Formula	Symmetry	System	Theory	Remark	Result	lab value
γ-AlBaF$_5$	-	-	r2SCAN+rVV10	-	formation energy -4.11 eV per atom	-
In$_4$Se$_8$Sn(11-23)	R3m	-	r2SCAN+rVV10	-	surface energy 0.37 J/m²	-
Cr$_2$O$_5$P	C2/c	-	r2SCAN+U	-	largest atomic moment 3.05 μB; magnetisation 0.00 T; lead of parallel spins over the best other order -96 meV per magnetic atom	-
Cd$_3$K$_2$P$_4$Sn	Cm	-	HSEsol	-	magnetic moment 0.00 μB per atom	-
RuBe4	Cmcm	(100) surface	r2SCAN meta-GGA	-	work function 5.03 eV	-
In$_2$P$_4$SnZn	I-42m	-	Boltzmann equation in r2SCAN	-	share of the lattice thermal conductivity that is tunnelling between modes at 300 K by the Boltzmann equation in r2SCAN 0.18 %; ratio of the best direction's lattice thermal conductivity to the worst's at 300 K by the Boltzmann equation in r2SCAN 1.01; lattice thermal conductivity in its worst direction at 300 K by the Boltzmann equation in r2SCAN 38.14 W/(m K); mean width of the phonons, as a share of their frequency, at 300 K by the Boltzmann equation in r2SCAN 0.33 %; mean lattice thermal conductivity in r2SCAN at 300 K 38.31 W/(m K)	-
ilmenite-type O$_3$SnZn	R-3	-	r2SCAN meta-GGA	-	formation energy -1.72 eV per atom	-
ordered CuIn$_{0.5}$Ga$_{0.5}$Te$_2$	I-4	-	r2SCAN meta-GGA	-	density 5.93 g/cm³; energy above competing phases 4 meV/atom; cohesive energy 3.11 eV/atom	-
As$_4$In$_2$MgSn	I-42m	-	HSE06 hybrid DFT	-	complexity factor of the electrons in HSE06 0.9; electron mass in HSE06, in the lightest direction 0.07 mₑ; electron mass in HSE06, in the heaviest direction 0.07 mₑ; least vertical distance from the electrons' band to the next, near its edge, in HSE06 1.15 eV; assured complexity factor of the electrons in HSE06 0.9; assured density-of-states mass of the electrons in HSE06 0.06 mₑ	-
Nd$_6$Zn$_5$	I4/mmm	-	r2SCAN meta-GGA	-	ratio of the second-greatest to the greatest of the three principal plasma energies 1; share of sunlight that a flat surface absorbs 41 %; transmittance of daylight through a film 10 nm thick 23 %; plasmonic quality −ε1/ε2 at 633 nm 0.12; reflectance at 633 nm 57 %; contrast of the reflectance between polarisations at 633 nm 1 points	-
Hg5Te4S	R3m	-	HSE06+D3	-	magnetic moment 0.00 μB per atom	-
As$_2$CaO$_6$	P4$_2$/mnm	-	r2SCAN meta-GGA	-	density 4.99 g/cm³; cohesive energy 4.32 eV/atom	-
AlO$_6$Y$_3$	Cmc2$_1$	-	a learned potential, quasi-harmonic to first order, on a structure that the potential relaxed and DFT didn't	-	thermal expansion along c at 300 K by a learned potential 6.0 10⁻⁶/K	-
RbLaW2O8	C2/m	-	r2SCAN with independent particles and HSE06's gap	-	Abbe number 32.0; spread of the onset of absorption between polarisations 0.14 eV; electronic permittivity by independent particles 4.03; limiting solar efficiency of a film 500 nm thick 0.0 %; absorption coefficient at 589 nm 0.00 per μm	-
alpha-Gd$_2$Mo$_3$O$_{12}$	-	-	Meep, on r2SCAN+U with the gap of HSE06	-	wire-grid extinction ratio at 193 nm 45.1 dB; wire-grid transmittance at 193 nm 28 %	-
ZrCoBe	Cmcm	-	r2SCAN meta-GGA	-	shear modulus 68 GPa; Young's modulus 179 GPa	-
PdSeS	P212121	-	Boltzmann equation in r2SCAN+rVV10	-	share of the lattice thermal conductivity that is tunnelling between modes at 300 K by the Boltzmann equation in r2SCAN 0.59 %; ratio of the best direction's lattice thermal conductivity to the worst's at 300 K by the Boltzmann equation in r2SCAN 9.23; lattice thermal conductivity in its worst direction at 300 K by the Boltzmann equation in r2SCAN 2.16 W/(m K); mean width of the phonons, as a share of their frequency, at 300 K by the Boltzmann equation in r2SCAN 0.68 %; mean lattice thermal conductivity at 300 K by the Boltzmann equation in r2SCAN 12.91 W/(m K)	-
O$_7$Sn$_2$Zn$_3$(100)	Cmc2$_1$	-	r2SCAN meta-GGA	-	ionization energy 6.45 eV	-
K2Hg3Ge2S8	C2	-	r2SCAN+rVV10	-	volume 25.6 Å³ per atom	volume = 25.76 Å³/atom (293 K, diffraction)
CLi$_2$N$_2$	I4/mmm	-	HSE06 hybrid DFT	-	magnetic moment 0.00 μB per atom	-
NiSbTi	F-43m	-	r2SCAN+rVV10, with independent particles	-	film's extinction coefficient k at 193 nm 2.20; film's refractive index n at 193 nm 1.70; thickness for an optical density of 3 at 193 nm 49 nm	-
LiNbO3-type GeO$_3$Zn	R3c	-	r2SCAN+rVV10	-	density 6.57 g/cm³; energy above competing phases 72 meV/atom; cohesive energy 4.62 eV/atom	-
Mn5Ga6	C2/m	no spin	r2SCAN meta-GGA	-	formation energy 0.28 eV per atom	-
CCo$_3$Sc	Pm-3m	-	r2SCAN meta-GGA	-	shear modulus 92 GPa; Young's modulus 234 GPa	-
CdCu$_2$S$_3$SiTe	Cm	-	Boltzmann equation in r2SCAN	-	share of the lattice thermal conductivity that is tunnelling between modes at 300 K by the Boltzmann equation in r2SCAN 2.84 %; ratio of the best direction's lattice thermal conductivity to the worst's at 300 K by the Boltzmann equation in r2SCAN 1.23; lattice thermal conductivity in its worst direction at 300 K by the Boltzmann equation in r2SCAN 3.11 W/(m K); mean width of the phonons, as a share of their frequency, at 300 K by the Boltzmann equation in r2SCAN 3.78 %; mean lattice thermal conductivity in r2SCAN at 300 K 3.44 W/(m K)	-
Mn2GaGe	P21	(210) surface	r2SCAN meta-GGA	-	surface energy 1.09 J/m²	-
Mg$_2$O$_4$Si	P-3m1	-	r2SCAN meta-GGA	-	magnetic moment 0.00 μB per atom	-
spinel Al$_2$CdS$_4$	-	-	r2SCAN meta-GGA	-	lattice thermal conductivity along a at 300 K by the Boltzmann equation in r2SCAN 7.29 W/(m K); lattice thermal conductivity along b at 300 K by the Boltzmann equation in r2SCAN 7.29 W/(m K); lattice thermal conductivity along c at 300 K by the Boltzmann equation in r2SCAN 7.29 W/(m K); free path beyond which half of the heat is carried at 300 K by the Boltzmann equation in r2SCAN 76.0 nm; mean lattice thermal conductivity with one isotope of each element at 300 K by the Boltzmann equation in r2SCAN 7.37 W/(m K); share of the heat-carrying phonons' scattering that is by four-phonon collisions at 300 K by the Boltzmann equation in r2SCAN 5.0 %	-
La3O3S	R-3	-	r2SCAN meta-GGA	-	shear modulus 45 GPa; Young's modulus 116 GPa	-
MnTi	Pm-3m	-	r2SCAN meta-GGA	the magnetic order is undecided	largest atomic moment 2.53 μB; magnetisation 0.40 T; size of the spin polarisation at Fermi level 76 %; lead of parallel spins over the best other order 1 meV per magnetic atom	-
ordered Mg$_{0.5}$Zn$_{0.5}$S	P-4m2	-	r2SCAN's bands fitted to HSE06's (with spin-orbit coupling)	-	band gap of the bands used, in HSE06 with spin-orbit coupling 3.83 eV	-
cubic GaP	-	-	r2SCAN meta-GGA	-	calculated least direct gap 2.36 eV	smallest direct gap = 2.8 eV (zincblende, Γ15v to Γ1c)